| formula | symmetry | case | measured | method | average volume per atom [A^3/atom] |
|---|---|---|---|---|---|
| Sr3MgGeP4 | P212121 | - | - | r2SCAN | 25 |
| Hf3CrN5 | P-1 | - | - | r2SCAN | 12 |
| NbGa2O5 | P-1 | - | - | r2SCAN | 11 |
| Co3F10 | P1 | - | - | r²SCAN+U | 12 |
| InMnHf2 | P4/mmm | - | - | r2SCAN | 19 |
| BeMg2O3 | Pmn21 | - | - | r2SCAN | 9 |
| YTh2MnC3 | P4/mmm | - | - | r2SCAN | 18 |
| Zn3Cu2S4 | P3m1 | spin-paired calculation | - | r²SCAN+rVV10 | 18 |
| MoW2N5 | Cm | - | - | r2SCAN | 10 |
| Na2FeSc3O7 | P63/mmc | - | - | r²SCAN+U | 12 |
| WTi3O8 | C2/m | - | - | r²SCAN+rVV10 | 11 |
| InHg6AgSi4O4F24 | C2 | spin-paired calculation | - | r2SCAN | 12 |
| Al9Ga6PtSc16 | Fm-3m | - | - | r2SCAN | 19 |
| ordered Ta2.5Nb0.5C2 | C2/m | - | - | r2SCAN | 13 |
| LaCmAu2 | Amm2 | - | - | r2SCAN | 26 |
| In2SiTe5 | C2221 | - | - | r²SCAN+rVV10 | 35 |
| MnTa4C3 | P63/mmc | spin-paired calculation | - | r2SCAN | 12 |
| GaInZn3N4 | Pm | - | - | r2SCAN | 12 |
| ScFe3O6 | Pna21 | - | - | r²SCAN+U | 11 |
| MnCo3O8 | Cmmm | - | - | r2SCAN | 9 |
| CrO2 | I-42d | - | CrO2 (P42/mnm): volume = 9.50 Å³/atom (diffraction) | r²SCAN+U | 17 |
| Y2MnBBi | Cm | - | - | r²SCAN+rVV10 | 22 |
| MnZrSe3 | P-31c | - | - | r²SCAN+rVV10 | 23 |
| CuPt4Sb3 | R-3m | spin-paired calculation | - | r²SCAN+rVV10 | 19 |